Formula & Symmetry & System & expt. & Method & Remark & Result \\
\hline
elemental selenium & C2221 & - & Se (P21/c): volume = 28.47 Å³/atom (173 K, diffraction) & r²SCAN+D3(BJ) & - & average volume per atom 29.4 Å^3/atom \\
PtGeSe & Pca21 & - & - & CAM-B3LYP & - & computed direct band gap 3.796 eV \\
Hf2GeN & P63/mmc & -2.4% (0001) biaxial strain & - & rev-vdW-DF2 & - & computed bandgap energy 0.00 eV \\
TiTaNbAl & F-43m & - & - & AM05 & - & computed bandgap energy 0.00 eV \\
Ti2Cr & Cmcm & +1.2% strain applied along the [010] axis & - & GGA-PBEsol & without LO-TO splitting & highest optical phonon frequency at Γ 267 cm⁻¹ \\
ZnCd3Te4 & Pmm2 & - & - & r²SCAN & - & average volume per atom 33.5 Å^3/atom \\
GaAlAsSb & P3m1 & - & - & mBEEF & - & average volume per atom 25.9 Å^3/atom \\
Ti6InGa & P-6m2 & same cell size and shape as Ti6InBi & - & r²SCAN & - & computed bandgap energy 0.00 eV \\
Ca3BSbO3 & P63/mmc & - & - & r²SCAN & doubtful: two programs disagree under PBEsol & frequency of the lowest Γ-point optical mode (negative values denote imaginary frequencies) 74.78 cm⁻¹ \\
silver thioaluminate & P-4m2 & - & - & GGA-PBEsol & - & largest normal-mode wavenumber at the simulation cell's Brillouin-zone center 456.3 cm⁻¹ \\
PdCu2 & C2/m & -1.2% strain applied along the [100] axis & - & HSE & - & average volume per atom 13.0 Å^3/atom \\
Ga2Al2P3Sb & Cmm2 & - & - & GGA-PBEsol & - & direction-averaged hole mass m_h (harmonic mean) 0.212 mₑ; Voigt–Reuss–Hill shear modulus 42.36 GPa; aggregate Young's modulus Y (VRH) 106.9 GPa; largest normal-mode wavenumber at the simulation cell's Brillouin-zone center 409.4 cm⁻¹; ν_H 0.262; Vickers hardness (empirical model) 6.396 GPa \\
FrCs3At4 & Im-3m & - & - & GGA-PBEsol & - & bulk elastic modulus 12 GPa \\
CdMn2SnO6 & R3 & - & - & r²SCAN & - & computed bandgap energy 0.51 eV \\
MnCo4Ga3 & R-3m & -3.6% (0001) biaxial strain & - & HISS & - & computed bandgap energy 0.00 eV \\
TaNbN & P4/nmm & - & - & r²SCAN & without LO-TO splitting & highest optical phonon frequency at Γ 568 cm⁻¹ \\